Within LDA, Rb2MoOBr5 (I4mm) is found to have a total magnetic moment per atom of 0.11 μB/atom.

Within HSE06, InNiF6 (R-3) (uniaxially strained by +3% along [0001]) (remark: doubtful: the run may have ended in a false, metastable or unconverged electronic or spin state) is found to have a total magnetic moment per atom of 0.12 μB/atom.

Within r2SCAN+D3(BJ), Cs2VF4 (I4/mmm) is found to have a total magnetic moment per atom of 0.00 μB/atom.

Within optB88-vdW, NiFe2ZnN (P4/mmm) is found to have a total magnetic moment per atom of 0.79 μB/atom.

paramelaconite (Cu4O3) was studied in r2SCAN+D3(BJ)-ATM, where its total magnetic moment per atom equals 0.28 μB/atom.

Within LDA, FePdP (P4/nmm) is found to have a total magnetic moment per atom of 0.20 μB/atom.

Within HSE06, TbSBr (Pmmn) (remark: not the ground state) is found to have a total magnetic moment per atom of 2.00 μB/atom.

Within mTASK, Nb2Mo2Se5Te3 (P3m1) is found to have a total magnetic moment per atom of 0.16 μB/atom.

Within r2SCAN+rVV10, TiSTe (P-6m2) is found to have a total magnetic moment per atom of 0.02 μB/atom.

Within HSE06, MnAl (Pm-3m) (+0.8% equibiaxial strain in (110)) is found to have a total magnetic moment per atom of 1.84 μB/atom.

Within r2SCAN+rVV10, B19 TiAu (+1% equibiaxial strain in (001)) is found to have a total magnetic moment per atom of 0.57 μB/atom.

Within rVV10, WVS2Se2 (P-6m2) is found to have a total magnetic moment per atom of 0.16 μB/atom.

Within PBEsol, TbCu2Al3 (P6/mmm) is found to have a total magnetic moment per atom of 0.97 μB/atom.

Mo2OF8 (C2/m) was studied in vdW-DF-C09, where its total magnetic moment per atom equals 0.17 μB/atom.

Ni3Pd (I4/mmm) was studied in r2SCAN, where its total magnetic moment per atom equals 0.68 μB/atom. In experiments on Ni0.75Pd0.25 (alloy, Fm-3m), the saturation moment per atom is 0.59 μB.

Within LDA, VPd2Pt (P4/mmm) (-0.8% equibiaxial strain in (100)) is found to have a total magnetic moment per atom of 0.30 μB/atom.

ordered VI0.25Br1.75 (P3m1) was studied in BEEF-vdW (remark: not the ground state), where its total magnetic moment per atom equals 1.00 μB/atom.

ZrScRu2Co4C2 (I4/mmm) was studied in PBEsol, where its total magnetic moment per atom equals 0.09 μB/atom.

isoferroplatinum (FePt3) was studied in r2SCAN+rVV10 (remark: not the ground state), where its total magnetic moment per atom equals 1.19 μB/atom. As measured, FePt3 (disordered fcc, Fm-3m) has a saturation moment per atom of 1 μB (disordered by cold working, low temperature).

TiMnPb (P6_3/mmc) was studied in MS-PBEl (remark: doubtful), where its total magnetic moment per atom equals 0.66 μB/atom.

Within LDA, hexagonal Co3N (uniaxially strained by -0.75% along [0001]) is found to have a total magnetic moment per atom of 0.56 μB/atom.

Within r2SCAN, HfFeIrZn (F-43m) (remark: doubtful: the run may have ended in a false, metastable or unconverged electronic or spin state) is found to have a total magnetic moment per atom of 0.48 μB/atom.

Within AM05, Hf2FeCoAl8 (I4/mmm) is found to have a total magnetic moment per atom of 0.08 μB/atom.

Within SCAN, FeRh2In (P4/mmm) (under 3 GPa pressure) is found to have a total magnetic moment per atom of 1.16 μB/atom.

Within LDA, Re2MoS4Se2 (P-6m2) is found to have a total magnetic moment per atom of 0.00 μB/atom.

WNi3 (Pm-3m) was studied in rev-vdW-DF2, where its total magnetic moment per atom equals 0.43 μB/atom.

FeBi2 (Pnnm) was studied in BLYP, where its total magnetic moment per atom equals 0.52 μB/atom.

Within AM05, YTiAu2Ge2 (P3m1) (lattice fixed to that of YScAu2Ge2) is found to have a total magnetic moment per atom of 0.00 μB/atom.

LiFeF6 (R-3) (+1.8% shear strain between [0001] and [11-20]) was studied in PBEsol0, where its total magnetic moment per atom equals 0.38 μB/atom.

FrFeF6 (R-3m) was studied in r2SCAN, where its total magnetic moment per atom equals 0.38 μB/atom.

Within PBEsol, GdCo3B2 (P6/mmm) is found to have a total magnetic moment per atom of 1.16 μB/atom. Measurements on it find a saturation moment per atom of 1.07 μB.

Within PBEsol+SOC, MnGa (P213) is found to have a total magnetic moment per atom of 1.41 μB/atom.